Simulation summary

- zirconium(IV) sulfide(001) [P2$_{1}$/c], 9.3 Å film: GGA-PBE VBM depth below vacuum 5.44 eV; vs measured: ZrS2 (P-3m1): ionisation energy = 6.9 eV (single crystal, (001) face, photoemission threshold)
- rock-salt sodium hydride(110), 10.2 Å film: GGA-PBEsol VBM depth below vacuum 4.12 eV
- MgZnBr4 [C2/m], sheet, 2 layers: HSE06@PBE VBM depth below vacuum 7.95 eV
- CsTlClI(110) [P4mm], 3.4 Å film: r²SCAN VBM depth below vacuum 5.12 eV
- InAl$_{2}$P$_{3}$(100) [Imm2], 5.9 Å film: HSE06@PBE VBM depth below vacuum 5.94 eV
- ZrGeTe4 [Cmc21], (110) surface, 3.9 Å film: PBE0@PBE VBM depth below vacuum 5.82 eV
- InS, sheet: GGA-PBE VBM depth below vacuum 6.36 eV
- HgZnO2 [P3m1], (11-20) surface, 5.1 Å film: GGA-PBE VBM depth below vacuum 6.08 eV
- SnSSe [P63mc], sheet, 2 layers: HSE06@PBE (remark: doubtful) VBM depth below vacuum 6.82 eV
- BaSrF$_{4}$(11$\bar{2}$0) [R$\bar{3}$m], 6.4 Å film: HSE06@PBE VBM depth below vacuum 7.96 eV
- ScAlN$_{2}$(11$\bar{2}$0) [P3m1], 5.0 Å film: WC VBM depth below vacuum 4.13 eV
- SnGe(110) [F$\bar{4}$3m], 10.8 Å film, hydrogen-capped: r²SCAN VBM depth below vacuum 4.56 eV
- Cd$_{2}$SeTe(11$\bar{2}$0) [P3m1], 8.9 Å film: GGA-PBE VBM depth below vacuum 5.53 eV
- periclase (magnesia), (110) surface, 4.5 Å film: r²SCAN VBM depth below vacuum 4.60 eV; vs measured: MgO (Fm-3m): ionisation energy = 6.7 eV (MIES)
- B3 aluminium phosphide(110), 7.8 Å film: MS2 VBM depth below vacuum 6.10 eV
- InAlN$_{2}$(11$\bar{2}$0) [P3m1], 9.9 Å film: GGA-PBEsol VBM depth below vacuum 5.35 eV